When Sr$_4$SiI$_4$ [C2/m, no. 12] is calculated with HSE06 under pressure (with r2SCAN's cells and pressures), the dE_g/d ln V of the lowest direct gap (HSE06) is 3.37 eV. We ran r2SCAN on Lu$_2$IrAl$_3$ [P6$_3$/mmc, no. 194] and found that its cell volume per atom is 18.1 Å^3/atom. When BiCd$_2$I$_7$ [P$\bar{1}$, no. 2] is calculated with r2SCAN+rVV10, the theoretical energy gap is 2.57 eV. We ran r2SCAN+rVV10 on Ba$_3$PbBr$_8$ [Pm$\bar{3}$m, no. 221] and found that its density is 4.81 g cm⁻³ and its cohesive energy (E$_{coh}$) is 3.95 eV atom⁻¹. We ran r2SCAN on ZrTiTaB$_6$ [P$\bar{6}$m2, no. 187] and found that its shear modulus is 237 GPa and its elastic modulus is 551 GPa. When silver arsenate [P$\bar{4}$3n, no. 218] is calculated with r2SCAN, the E$_{form}$ is -0.75 eV atom⁻¹. Measurements on it find a formation enthalpy of -634 kJ/mol (powder, 298 K, tabulated standard enthalpy). When LaAu$_2$ZnSi [I4mm, no. 107] is calculated with r2SCAN, the density is 10.37 g cm⁻³, the cohesive energy (E$_{coh}$) is 4.04 eV atom⁻¹ and the density of states at the Fermi level is 0.34 per eV per atom. When CuPSe$_4$ [C2/c, no. 15] (gap: HSE06, wavelength: 589, thickness: 500) is calculated with r2SCAN with independent particles and HSE06's gap, where absorption reaches 1 per μm (remark: by direct transitions alone, 0.08 eV above the indirect gap), the absorption onset (α = 1 μm⁻¹) is 1.47 eV. We ran r2SCAN on Cs$_4$ICl$_3$ [P4/mmm, no. 123] and found that its r2SCAN-calculated ε$_{inf}$ is 2.91. We ran r2SCAN on Tl2MgO4 [Imma] and found that its cell volume per atom is 13.7 Å^3/atom. We ran r2SCAN on NbCoGe [P6$_3$mc, no. 186] (no spin) and found that its B$_0$ is 181 GPa. We ran PBE0 on BaBeSiO$_4$ [Cm, no. 8] and found that its E$_{form}$ is -3.06 eV atom⁻¹. When Pd$_2$InBi [P4/mmm, no. 123] is calculated with r2SCAN, the B$_0$ is 106 GPa. When magnesium cobalt hydride [I4/mmm, no. 139] is calculated with r2SCAN, the highest magnetic moment on any atom is 0.56 Bohr magnetons, the μ$_{0M}$ is 0.00 T, the absolute spin polarisation at the Fermi level is 0.0 % and the energy by which FM order is favored over the best competing order is -8 meV per magnetic atom. When ScCoC [P4$_2$/mmc, no. 131] is calculated with r2SCAN, the highest magnetic moment on any atom is 1.24 Bohr magnetons, the μ$_{0M}$ is 0.00 T, the absolute spin polarisation at the Fermi level is 0.0 % and the energy by which FM order is favored over the best competing order is -46 meV per magnetic atom. We ran PBE on Ni$_2$TiSi [Fm$\bar{3}$m, no. 225] and found that its magnetic moment per atom is 0.00 μ_B/atom. We ran r2SCAN on LaGdO$_2$Cl$_2$ [P4mm, no. 99] and found that its E$_{form}$ is -3.43 eV atom⁻¹. We ran r2SCAN+U on LiAlVF$_6$ [P$\bar{3}$1c, no. 163] and found that its highest magnetic moment on any atom is 2.29 Bohr magnetons, its μ$_{0M}$ is 0.00 T and its energy by which FM order is favored over the best competing order is -0.7 meV per magnetic atom. We ran r2SCAN on Cs2YInCl6 [Fm-3m] and found that its cell volume per atom is 36.1 Å^3/atom. When Cs$_3$Li$_2$F$_5$ [Amm2, no. 38] is calculated with r2SCAN0, the theoretical energy gap is 8.27 eV. When BaCu$_2$O$_4$ [Fmmm, no. 69] is calculated with r2SCAN, the magnetic moment per atom is 0.00 μ_B/atom. When FeAsSe [P21/c] (no spin) is calculated with r2SCAN, the E$_{form}$ is -0.20 eV atom⁻¹. We ran r2SCAN on Au$_2$BeGa$_2$ [P3m1, no. 156] and found that its E$_{form}$ is -0.06 eV atom⁻¹. When NaLi$_4$F$_5$ [R$\bar{3}$m, no. 166] is calculated with HSE06, the theoretical energy gap is 9.99 eV. When Fe$_5$Al$_3$ [I4/mmm, no. 139] is calculated with r2SCAN, the E$_{form}$ is -0.15 eV atom⁻¹. When K$_3$Cu$_3$P$_2$ [R$\bar{3}$m, no. 166] is calculated with r2SCAN, the density is 3.32 g cm⁻³, the energy above the lowest-energy combination of other phases is -48 meV/atom and the cohesive energy (E$_{coh}$) is 3.04 eV atom⁻¹. When Cs$_2$VP$_2$ [Ibam, no. 72] is calculated with r2SCAN, the cell volume per atom is 34.0 Å^3/atom. We ran r2SCAN+rVV10 on Cr2CCl2 [P63/mmc] and found that its E$_{form}$ is -0.74 eV atom⁻¹. We ran r2SCAN on Yb$_2$NiSi [Amm2, no. 38] and found that its magnetic moment per atom is 0.00 μ_B/atom. When LaAcS$_3$ [Pnma, no. 62] is calculated with r2SCAN+rVV10, the energy required to release solid S is 2.90 eV atom⁻¹ and the mass of sulfur liberated in step 1 relative to initial sample mass is 3.5 %. When K$_3$(CO$_3$)F [R$\bar{3}$c, no. 167] is calculated with PBE, the density is 2.39 g cm⁻³, the energy above the lowest-energy combination of other phases is 7 meV/atom and the cohesive energy (E$_{coh}$) is 4.63 eV atom⁻¹. We ran r2SCAN on Ra2LuBiO6 [Fm-3m] and found that its cell volume per atom is 16.0 Å^3/atom.